Simulation summary

DFT (PBEsol) predicts that ordered Ga0.5Al0.5N (11-20) (P3m1) (4.7 Å slab) has an average distance from each atom to its closest neighbor of 1.844 Å, a slab thickness d between the centres of the outermost atoms of 3.243 Å and a minimum distance between any two atoms of 1.802 Å.

DFT (PBEsol) gives CoCuAl2 (P4/mmm) an average volume per atom of 12.0 Å³ per atom.

EAM (force field) predicts that L10 FeNi (110) (P4/mmm) (7.0 Å slab) has a surface formation energy of 1.90 J/m².

AM05 gives a neutral Se-on-Mg antisite in MgZn2S2Se (P3m1) (under +1.5% of biaxial strain in the (0001) plane (on the ordered crystal's own axes), 24-atom cell, from the pure elements) (remark: doubtful: it includes the strain energy of another functional's geometry) an energy of formation of 4.37 eV.

DFT (PBE) gives CuGaAlO4 (Cm) a calculated density of 4.993 g/cc, an average distance from each atom to its closest neighbor of 1.915 Å and an average distance d_avg from Al to the 6 nearest atoms of 2.025 Å.

r2SCAN+rVV10 predicts that a sheet of SnSb2Te4 (R-3m) (2 layers) has a valence band maximum below the vacuum level of 4.72 eV.

r2SCAN+rVV10 predicts that a nanosheet of ScGeSbTe4 (R3m) (1-layer-thick film) (remark: doubtful: the k-points may have missed a band edge, or a crossing of bands) has a theoretical direct band gap of 0.474 eV.

optB88-vdW gives a neutral Se-site vacancy (next to 3 Hf) in WHfS2Se2 (P3m1) (24-atom supercell) a N(E) within ~0.4 eV of E_F of 0.240 states/eV per atom.

In the lab, the (100) surface of Ga2O3 (C2/m) shows an electron affinity of 4 eV (single crystal, (100) face, photoemission spectroscopy). DFT (LDA) gives monoclinic gallium(III) oxide (100) (6.0 Å slab) a CBM depth below vacuum of 5.24 eV.

PET-MAD-S 1.6 (machine-learned potential) gives ZrHf2Ta2N5 (Imm2) an average volume per atom of 11.3 Å³ per atom.

vdW-DF-C09 predicts that WVN2 (100) (Imm2) (9.8 Å slab) has a theoretical energy gap of 0.00 eV.

When Ti (P63/mmc) is measured, the mean surface energy is 1.7 J/m². DFT (PBE) gives α-titanium (11-20) (P63/mmc) (7.3 Å slab) a surface formation energy of 1.88 J/m².

PBEsol+D3(BJ) gives neutral antisite Al on the Cu sublattice (site 1 of 3) in η2-CuAl (aluminum-rich, 30 atoms/cell) (remark: doubtful: it includes the strain energy of another functional's geometry) an energy of formation of 0.34 eV.

PBE+D3(BJ) gives Ba4HF3Cl4 (I-42m) (remark: doubtful: it includes the strain energy of another functional's geometry) an excess enthalpy over a mechanical mixture of P4/nmm BaFCl and P4/nmm BaHCl of 0.346 meV per atom.

DFT (LDA) predicts that ZnSnSe2 (R3m) has an elastic stiffness coefficient c33 of 40.33 GPa, an elastic stiffness coefficient c44 of 10.81 GPa and a Poisson's ratio (Hill) of 0.272.

PET-OMat-S (machine-learned potential) predicts that Ni3Pt (001) (C2/c) (3.7 Å slab) has a surface formation energy of 2.12 J/m².

HSE03 predicts that ordered Ge1.5Si1.5N4 (Imm2) has a theoretical largest gap near E_F of 3.098 eV and a theoretical occupied-unoccupied gap of 3.098 eV.

DFT (PBE) predicts that ZrTa3Si2Ge2 (Fmmm) has an average distance d_avg from Ta to the 4 nearest atoms of 2.654 Å.

r2SCAN0 predicts that SnGeO4 (Cmmm) has a theoretical largest gap near E_F of 3.603 eV and a theoretical occupied-unoccupied gap of 3.603 eV.

DFT (PBEsol) gives ScHoSb2 (R-3m) a lattice constant a of 4.221 Å, a length of lattice vector c of 20.66 Å, a calculated density of 7.087 g/cc, an average distance from each atom to its closest neighbor of 2.955 Å and a minimum distance between any two atoms of 2.925 Å.

DFT (PBEsol) gives vacancy-ordered double perovskite rubidium hexabromostannate (111) (Fm-3m) (6.4 Å slab) a valence band maximum below the vacuum level of 6.35 eV.

As measured, Pb3La (Pm-3m) has a = 4.902 Å (L1_2). DFT (PBE) predicts that AuCu3-type Pb3La has a lattice constant a of 4.978 Å, a calculated density of 10.24 g/cc, an average distance from each atom to its closest neighbor of 3.520 Å and an average distance d_avg from Pb to the 12 nearest atoms of 3.520 Å.

HSE06@PBE gives BeNaAs (P63/mmc) a theoretical largest gap near E_F of 2.022 eV and a theoretical occupied-unoccupied gap of 2.022 eV.

As measured, Ge (Fd-3m) has a volume of 22.64 Å³/atom (298 K, diffraction). DFT (PBE) predicts that α-germanium has an average volume per atom of 24.1 Å³ per atom.